| crystal | space group | system | method | remark | result | expt. |
|---|---|---|---|---|---|---|
| InB₇P₆As₂ | P3m1 | - | SCAN | - | density of states within about 0.4 eV of the Fermi energy 0.104 states/eV per atom | - |
| Al₃Ga₃N₅P | Pmm2 | -1% uniaxial strain along [010] | r2SCAN-L | doubtful: the average over energy may be far from the value at the Fermi level itself, and can even change the other way | density of states within about 0.4 eV of the Fermi energy 0.034 states/eV per atom | - |
| MoV₂CrN₄ | P3̄m1 | P-3m1 order with 18% unlike pairs | r²SCAN | - | density of states within about 0.4 eV of the Fermi energy 0.367 states/eV per atom; relative energy vs. the P3m1 ordering with 9% heteroatomic pairs -53.01 meV per atom | - |
| Al4NP2Sb | Pm | Pm order with 46% unlike pairs | r²SCAN | - | density of states within about 0.4 eV of the Fermi energy 0.129 states/eV per atom | - |
| Ga₂Mn₃NbC₂ | P3m1 | spins ferromagnetic | SOGGA | - | density of states within about 0.4 eV of the Fermi energy 0.613 states/eV per atom; spin polarisation in the vicinity of the Fermi level -11.02 %; max. atomic spin moment m_s 2.144 Bohr magnetons | - |
| AlZnMg₂ | P2₁/m | P21/m order with 100% unlike pairs | PBEsol | - | density of states within about 0.4 eV of the Fermi energy 0.346 states/eV per atom; energy relative to the Amm2 ordering 1.350 meV per atom | - |
| MnYbSb₂ | P4/nmm | spins up-down-up-down | r²SCAN | 4f moments left out | density of states within about 0.4 eV of the Fermi energy 0.542 states/eV per atom; max. atomic spin moment m_s 3.951 Bohr magnetons | MnYbSb2 (orthorhombic Pnma): ordered moment = 3.17 μB (single crystal, for Mn, single-crystal neutron diffraction) |
| Nb3TiSi2Sn2 | P-3m1 | P-3m1 order with 20% unlike pairs | r²SCAN | - | density of states within about 0.4 eV of the Fermi energy 0.508 states/eV per atom; energy relative to the P3m1 ordering 1.117 meV per atom | - |
| BaPbTiNbO6 | I4/mmm | at 4.5 GPa | vdW-DF3-opt2 | - | density of states within about 0.4 eV of the Fermi energy 0.233 states/eV per atom | - |
| In₂AsP | P4/nmm | - | PBEsol | - | density of states within about 0.4 eV of the Fermi energy 0.449 states/eV per atom | - |
| Nb₂VCr₂N₅ | P1 | Cm order | HSE06 | - | density of states within about 0.4 eV of the Fermi energy 0.126 states/eV per atom; spin polarisation in the vicinity of the Fermi level -28.34 %; max. atomic spin moment m_s 2.584 Bohr magnetons | - |
| Pd₄CaO₈ | R3̄m | - | v2-sregTM | - | density of states within about 0.4 eV of the Fermi energy 0.743 states/eV per atom | - |
| InPt₂U | I4/mmm | +3% biaxial strain in the (001) plane | OFR2 | - | density of states within about 0.4 eV of the Fermi energy 1.262 states/eV per atom; max. atomic spin moment m_s 1.901 Bohr magnetons | - |
| Mo₃ZrS₂Te₆ | P3m1 | - | HSE06 | - | density of states within about 0.4 eV of the Fermi energy 0.223 states/eV per atom | - |
| L10 CoPt | P4/mmm | - | PBEsol+SOC | not the ground state | density of states within about 0.4 eV of the Fermi energy 1.584 states/eV per atom; max. atomic spin moment m_s 1.464 Bohr magnetons; magnitude of the largest atomic orbital magnetic moment 0.053 Bohr magnetons | ordered moment = 1.7 μB (for Co, on a powder) |
| Mo₂TiWTe₈ | Imm2 | +2.4% uniaxial strain along [010], other dimensions held | rev-vdW-DF2 | - | density of states within about 0.4 eV of the Fermi energy 0.500 states/eV per atom; strain energy 1.470 meV per atom; uniaxial stress σ (positive in tension) 0.819 GPa | - |
| Ag2PdAu9 | C2/m | - | mBEEF | - | density of states within about 0.4 eV of the Fermi energy 0.300 states/eV per atom | - |
| CrPd9Ag2 | P4/mmm | spins alternating (100) planes | r²SCAN | - | density of states within about 0.4 eV of the Fermi energy 1.057 states/eV per atom; max. atomic spin moment m_s 3.426 Bohr magnetons; total energy with respect to the ferromagnetically initialized calculation -30.42 meV per Cr atom | - |
| CoVSi | Pnma | - | PBEsol | - | density of states within about 0.4 eV of the Fermi energy 0.750 states/eV per atom | - |
| PdMoWV | P4/nmm | - | AM05 | - | density of states within about 0.4 eV of the Fermi energy 0.720 states/eV per atom | - |
| PbPu | Cmmm | - | HSE06 | - | density of states within about 0.4 eV of the Fermi energy 0.714 states/eV per atom; spin polarisation in the vicinity of the Fermi level 48.63 %; max. atomic spin moment m_s 5.287 Bohr magnetons | - |
| HfB₁₂ | Fm3̄m | - | HSE06 | - | density of states within about 0.4 eV of the Fermi energy 0.081 states/eV per atom | - |
| RuTiBa₄O₈ | Cmmm | -1% uniaxial strain along [010] | PBEsol | - | density of states within about 0.4 eV of the Fermi energy 0.265 states/eV per atom; spin polarisation in the vicinity of the Fermi level -89.65 %; max. atomic spin moment m_s 1.307 Bohr magnetons; strain energy 0.776 meV per atom; uniaxial stress σ (positive in tension) -1.617 GPa | - |
| CoTiSr₄O₈ | Cmmm | at 8 GPa | PBEsol | - | density of states within about 0.4 eV of the Fermi energy 0.320 states/eV per atom; spin polarisation in the vicinity of the Fermi level -70.20 %; max. atomic spin moment m_s 0.682 Bohr magnetons | - |
| Al₃Ga₃N₄P₂ | P3m1 | - | r²SCAN | - | density of states within about 0.4 eV of the Fermi energy 0.040 states/eV per atom | - |
| LaCoGe | P4/nmm | spins ferromagnetic | r²SCAN | doubtful: it relaxed to a cell whose proportions differ from the given one's by over 8% | density of states within about 0.4 eV of the Fermi energy 0.642 states/eV per atom; spin polarisation in the vicinity of the Fermi level -17.22 %; max. atomic spin moment m_s 1.459 Bohr magnetons | - |
| Zn₄Mg₆Sr | P6̄m2 | - | PBEsol | - | density of states within about 0.4 eV of the Fermi energy 0.383 states/eV per atom | - |
| ZrIrCuAl | P-43m | - | WC | - | density of states within about 0.4 eV of the Fermi energy 0.580 states/eV per atom | - |
| Cu₃W | Immm | - | TPSS | - | density of states within about 0.4 eV of the Fermi energy 0.615 states/eV per atom | - |
| Hg5Cd2Te7 | R-3m | - | WC | - | density of states within about 0.4 eV of the Fermi energy 0.474 states/eV per atom | - |
| IrTaGe | P4/nmm | - | r²SCAN | - | density of states within about 0.4 eV of the Fermi energy 0.294 states/eV per atom; energy relative to the F4̄3m ordering 336.8 meV per atom | - |
| Zr₂SeS | P3̄m1 | - | HSE06 | - | density of states within about 0.4 eV of the Fermi energy 0.296 states/eV per atom | - |